Simulation summary

1. Fe1 Te6 Ti3 (R$\bar{3}$): PBEsol (remark: without LO-TO splitting) highest optical phonon frequency at Γ 275 cm-1
2. Cu2 Mn1 Ni5 (I4/mmm): MACE-MPA-0 (machine-learned potential) (remark: without LO-TO splitting) highest optical phonon frequency at Γ 251 cm-1
3. I6 Sn1 Tl2 (Fm$\bar{3}$m): SevenNet-l3i5 (machine-learned potential) (remark: without LO-TO splitting) highest optical phonon frequency at Γ 145 cm-1
4. Mn4Si7 (P-4c2), +1.6% uniaxial strain along [001], other dimensions held: PBEsol (remark: without LO-TO splitting) highest optical phonon frequency at Γ 531 cm-1
5. TaCo4Al3 (P4/mmm): MACE-MPA-0 (machine-learned potential) (remark: without LO-TO splitting) highest optical phonon frequency at Γ 369 cm-1
6. ordered Rb$_{0.8}$K$_{0.2}$I (Immm): PBEsol (remark: without LO-TO splitting) highest optical phonon frequency at Γ 107 cm-1
7. Hf2 Pt1 Re1 (P4/mmm): HSE06 (remark: without LO-TO splitting) highest optical phonon frequency at Γ 210 cm-1
8. As3 Rb1 Zn4 (P4/mmm), (001) biaxial strain, ε = -0.5%: MACE-MPA-0 (machine-learned potential) (remark: without LO-TO splitting) highest optical phonon frequency at Γ 210 cm-1
9. Ir1 Pb4 Rh1 (P4/mmm): PET-OMat-S (machine-learned potential) (remark: without LO-TO splitting) highest optical phonon frequency at Γ 114 cm-1
10. Co3Zn (Imm2): MACE-MPA-0 (machine-learned potential) (remark: without LO-TO splitting) highest optical phonon frequency at Γ 274 cm-1
11. Co1 Fe1 Ni4 (P2$_1$/m): EAM (force field) (remark: without LO-TO splitting) highest optical phonon frequency at Γ 316 cm-1
12. B2 Ir3 U1 (P6/mmm), +1% uniaxial strain parallel to [0001]: PBEsol (remark: without LO-TO splitting) highest optical phonon frequency at Γ 660 cm-1
13. Ag4 Co2 Ni5 (Cm): EAM (force field) (remark: without LO-TO splitting) highest optical phonon frequency at Γ 236 cm-1
14. Pt1 Pu1 (Pm$\bar{3}$m): MACE-MPA-0 (machine-learned potential) (remark: without LO-TO splitting) highest optical phonon frequency at Γ 83 cm-1
15. Li1 Pd1 Pt1 Zn1 (I4/mmm): PBEsol (remark: without LO-TO splitting) highest optical phonon frequency at Γ 463 cm-1
16. N6 O1 Sb4 (Pnnm): PBEsol (remark: without LO-TO splitting) highest optical phonon frequency at Γ 906 cm-1
17. KVF2Cl2 (P4/mmm): MACE-MPA-0 (machine-learned potential) (remark: without LO-TO splitting) highest optical phonon frequency at Γ 443 cm-1
18. D022 titanium trialuminide: PET-OMat-S (machine-learned potential) (remark: without LO-TO splitting) highest optical phonon frequency at Γ 340 cm-1
19. Al1 Cu1 Ga1 Ni1 (F$\bar{4}$3m): HSEsol+SOC (remark: without LO-TO splitting) highest optical phonon frequency at Γ 291 cm-1
20. wurtzite indium nitride, +2.25% equibiaxial strain in (0001), other strain components zero: r2SCAN (remark: without LO-TO splitting) highest optical phonon frequency at Γ 541 cm-1 [experiment: InN (F-43m): highest zone-centre phonon = 457 cm⁻¹ (film, Raman scattering)]
21. Ta6Pd7 (R-3m): PET-OMat-S (machine-learned potential) (remark: without LO-TO splitting) highest optical phonon frequency at Γ 317 cm-1
22. Au1 K3 O2 Te1 Tl2 (P$\bar{4}$m2): PBEsol (remark: without LO-TO splitting) highest optical phonon frequency at Γ 571 cm-1
23. La2Ta2C3 (C2/m): PET-OMat-S (machine-learned potential) (remark: without LO-TO splitting) highest optical phonon frequency at Γ 635 cm-1
24. Be1 Mg3 Se2 Te2 (Pmm2): r2SCAN (remark: without LO-TO splitting) highest optical phonon frequency at Γ 456 cm-1
25. P2 Sc1 Ti3 (I4mm): PET-OMat-S (machine-learned potential) (remark: without LO-TO splitting) highest optical phonon frequency at Γ 364 cm-1
26. La4 Se3 (R$\bar{3}$m): rev-vdW-DF2 (remark: without LO-TO splitting) highest optical phonon frequency at Γ 187 cm-1
27. Hg1 Li1 Rb1 Te2 (I$\bar{4}$m2): PET-MAD-S 1.6 (machine-learned potential) (remark: without LO-TO splitting) highest optical phonon frequency at Γ 254 cm-1
28. Ti5Cu4Al (P4/mmm): MACE-MPA-0 (machine-learned potential) (remark: without LO-TO splitting) highest optical phonon frequency at Γ 305 cm-1
29. Ag3LaZr2 (P4/mmm): PBEsol (remark: without LO-TO splitting) highest optical phonon frequency at Γ 159 cm-1
30. Co1 Hf2 V3 (R$\bar{3}$m): MACE-MPA-0 (machine-learned potential) (remark: without LO-TO splitting) highest optical phonon frequency at Γ 183 cm-1
31. Na3TaS4 (I-42m): MACE-MPA-0 (machine-learned potential) (remark: without LO-TO splitting) highest optical phonon frequency at Γ 419 cm-1
32. wurtzite InP (P63mc): r2SCAN (remark: without LO-TO splitting) highest optical phonon frequency at Γ 332 cm-1 [experiment: InP (zinc blende (B3), F-43m): highest zone-centre phonon = 306.9 cm⁻¹ (confocal micro-Raman)]